- rock-salt SrTe(110) slab (space group Fm-3m, cubic), slab thickness = 9.4 Å: PBEsol EA 2.6 eV; vs expt.: SrTe (Fm-3m): electron affinity = 2.4 eV (temperature dependence of conductivity and thermionic emission)
- Cd4TeSe2S (space group P-42m): SevenNet-l3i5 (machine-learned potential) E_f -0.6 eV per atom
- AlZnIr4B4 (space group C2/m, monoclinic): r2SCAN density of states within about 0.2 eV of the Fermi energy 0.203 states/eV per atom
- Al5P2As2Sb(010) slab (space group Imm2, orthorhombic), slab thickness = 6.0 Å: r2SCAN average nearest-neighbour interatomic distance 2.417 Å, z_max − z_min of the slab's atomic positions 4.878 Å, smallest interatomic separation 2.348 Å
- NiAs-type RhBi (space group P63/mmc), (10-10) surface, 14.5 Å film: PBE calculated E_gap 0.0 eV; vs expt.: bulk RhBi (B8_1, P63/mmc): band gap = 0 eV (a metal, no gap)
- Ga2NAs(11-20) slab (space group P3m1, trigonal), slab thickness = 5.4 Å: PBE surface formation energy 0.3 J m-2
- LiOH (space group P4/nmm, tetragonal), free-standing 2D crystal, 4 ML: r2SCAN+D3(BJ) EA 0.6 eV
- Mo(001) slab, slab thickness = 6.3 Å: PBE work function φ 3.9 eV; vs expt.: work function = 4.5 eV (single crystal, (001) face, thermionic emission)
- tetragonal zircon VBiO4(110) slab (space group I41/amd, tetragonal), slab thickness = 10.5 Å: HSE06 EA 4.8 eV
- MnS (space group R-3m), Fe substituting for Mn, 1 in 14: PET-OMat-S (machine-learned potential) energy of substitution 0.7 eV
- NaHF2 (space group I4/mcm), Mg substituting for Na, 1 in 8: PBEsol energy of substitution 2.3 eV
- CuNi2Co(110) slab (space group P4mm, tetragonal), slab thickness = 7.1 Å: PBE average nearest-neighbour interatomic distance 2.434 Å, z_max − z_min of the slab's atomic positions 5.372 Å, smallest interatomic separation 2.395 Å
- Al2CO(11-20) slab (space group P-6m2, hexagonal), slab thickness = 3.5 Å: PBEsol average nearest-neighbour interatomic distance 1.901 Å, z_max − z_min of the slab's atomic positions 2.368 Å, smallest interatomic separation 1.868 Å
- Al4GeO8(001) slab (space group C2/m, monoclinic), slab thickness = 7.6 Å: LDA E_vac − E_VBM 6.9 eV
- Al4CuRu (space group I422, tetragonal): TPSS density of states within about 0.4 eV of the Fermi energy 0.485 states/eV per atom
- AgCo3 (space group Pmmn, orthorhombic): PBEsol mean atomic volume 12 Å³ per atom
- Al2Y2GeSi(010) slab (space group Amm2, orthorhombic), slab thickness = 4.0 Å: PBEsol average nearest-neighbour interatomic distance 2.674 Å, z_max − z_min of the slab's atomic positions 2.679 Å, smallest interatomic separation 2.531 Å
- zinc-blende AlAs (space group F-43m): PET-OMAD-S+D3(BJ) (machine-learned potential) mean atomic volume 22 Å³ per atom; vs expt.: volume = 22.67 Å³/atom (diffraction)
- ZnSiO3 (space group R32, rhombohedral), copper at the zinc position, 1-in-8 replacement: PET-OMat-S (machine-learned potential) energy of substitution 2.1 eV
- PtZrHfS6, neutral antisite sulfur on the platinum sublattice in a sheet, periodic cell with 36 atoms: vdW-DF2 (remark: doubtful) EA 5.1 eV
- Pb3STe2 (space group I4/mmm, tetragonal): GLLB-SC m_e* 0.19 m₀
- hausmannite (Mn3O4), neutral vacant manganese site (site 2 of 2), 28-atom simulation cell, O-rich chemical potentials: PBEsol formation enthalpy -1.7 eV
- AlScGa4In2O12 (space group P1, triclinic): PBE E_f -2.0 eV per atom
- A15 Nb3Ge (space group Pm-3n), neutral Ge vacancy, 32-atom cell: PBE mean outward relaxation of the nearest neighbours around the defect 0.025 Å, maximum displacement of a host atom from its unrelaxed position 0.027 Å
- Al3NiRu (space group I4mm, tetragonal): r2SCAN density of states within about 0.2 eV of the Fermi energy 0.303 states/eV per atom
- VNbN2(11-20) slab (space group P-6m2, hexagonal), slab thickness = 5.7 Å: PBEsol surface formation energy 2.8 J m-2
- GaTe (space group R3m, rhombohedral), free-standing 2D crystal, 2 ML: rev-vdW-DF2 average nearest-neighbour interatomic distance 2.571 Å, thickness between the outermost atoms 13.41 Å, average layer-to-layer distance 8.405 Å
- hcp La(0001) slab (space group P63/mmc, hexagonal), slab thickness = 11.9 Å: PBEsol work function φ 3.3 eV; vs expt.: La (A3 (hexagonal), P63/mmc): work function = 3.3 eV (thermionic emission)
- NbLaN2Cl2 (space group R3m, rhombohedral): PET-OMat-S+D3(BJ) (machine-learned potential) mean atomic volume 19 Å³ per atom
- half-Heusler TaFeSb (space group F-43m): r2SCAN mean atomic volume 17 Å³ per atom
- TaHf3Se8 (space group C2/m, monoclinic), free-standing 2D crystal, 1L: PBE+D3(BJ) calculated E_gap 0.0 eV
- ordered MnS0.5Se0.5 (space group R-3m, rhombohedral): PBEsol lattice parameter a 3.653 Å, c-axis lattice parameter 17.72 Å